First-principles data

[DFT (r2SCAN)] Y3Sc2InN6 (P3m1): formation energy = -1.66 eV per atom
[PET-OMat-S+D3(BJ) (machine-learned potential)] WMoS2Te2 (P-6m2, #187): formation energy = -0.48 eV per atom
[DFT (PBE)] LuScAl2O6 (I-42m, #121) (remark: doubtful: it includes the strain energy of another functional's geometry): formation energy = -3.15 eV per atom
[DFT (PBE)] BST50 (Amm2, #38): formation energy = -3.09 eV per atom
[optB88-vdW] titanium digermanide (Immm, #71): formation energy = -0.16 eV per atom
[PET-OMat-S (machine-learned potential)] RuRh4Al5 (P4/m, #83): formation energy = -1.03 eV per atom
[RPBE] LiPdO6Cl (P312, #149): formation energy = 0.05 eV per atom
[SevenNet-0 (machine-learned potential)] karrooite (MgTi2O5) (Cmcm): formation energy = -3.04 eV per atom [experimental value: formation enthalpy -3.251 eV/atom (298 K, NIST-JANAF thermochemical tables)]
[MACE-MPA-0 (machine-learned potential)] Hf2Au (I4/mmm, #139): formation energy = -0.43 eV per atom
[DFT (PBE)] Ag3Cu3Sb2 (Pmm2, #25) (remark: doubtful: it includes the strain energy of another functional's geometry): formation energy = 0.15 eV per atom
[vdW-DF2] PtNiSi (P3m1, #156) (remark: doubtful: it includes the strain energy of another functional's geometry): formation energy = -0.28 eV per atom
[DFT (PBEsol)] Au3In (Cmmm, #65): formation energy = 0.05 eV per atom
[MACE-MPA-0 (machine-learned potential)] Pt3Fe (C2/m): formation energy = -0.16 eV per atom [experimental value: Pt3Fe (Pm-3m): formation enthalpy -82.78 kJ/mol (high-temperature direct synthesis calorimetry)]
[DFT (PBE)] Sc3Ta2N3O4 (I-4m2, #119) (remark: doubtful: it includes the strain energy of another functional's geometry): formation energy = -2.11 eV per atom
[DFT (r2SCAN)] SrCuN (P63/mmc, #194): formation energy = -0.16 eV per atom
[DFT (PBE)] YMnAs2 (P4/nmm, #129): formation energy = -0.82 eV per atom
[WC] RhCo (Pm-3m, #221) (remark: doubtful: it includes the strain energy of another functional's geometry): formation energy = 0.21 eV per atom
[PET-MAD-S 1.6 (machine-learned potential)] AuCuSnBi (P3m1): formation energy = -0.01 eV per atom
[revPBE] InGaAl2N4 (P3m1, #156): formation energy = -0.54 eV per atom
[DFT (PBEsol)] rock-salt VN (Fm-3m): formation energy = -1.20 eV per atom [experimental value: formation enthalpy -218 kJ/mol (face centred cubic)]
[DFT (LDA)] Ga4PAsSb2 (R3m, #160): formation energy = -0.21 eV per atom
[PET-OMat-S (machine-learned potential)] LaNdH6 (R-3m, #166): formation energy = -0.58 eV per atom
[r²SCAN+rVV10] Hg3Se2 (P-421m, #113) (remark: doubtful: it includes the strain energy of another functional's geometry): formation energy = -0.01 eV per atom
[DFT (LDA)] SnSi7C4 (P3m1, #156) (remark: doubtful: it includes the strain energy of another functional's geometry): formation energy = 0.12 eV per atom
[PBE+D3(BJ)] Ga4Se3S (P3m1), P3m1 order with 0% unlike pairs: formation energy = -0.59 eV per atom
[DFT (PBEsol)] MgHg3Se4 (Pm): formation energy = -0.44 eV per atom
[DFT (PBEsol)] Cu2AuAl (F-43m, #216): formation energy = -0.23 eV per atom
[DFT (PBE)] TaNbN2 (C2/m, #12): formation energy = -0.96 eV per atom
[DFT (PBEsol)] Pb2CoN2 (I4/mmm, #139) (remark: not the ground state): formation energy = 0.61 eV per atom
[PET-MAD-S 1.6 (machine-learned potential)] NaZnGa8 (C2/m): formation energy = -0.02 eV per atom
[PBE+D3(BJ)] MoReS2Se2 (Cm, #8): formation energy = -0.58 eV per atom
[DFT (PBEsol)] RuPtNi2Ge4 (Pm, #6): formation energy = -0.38 eV per atom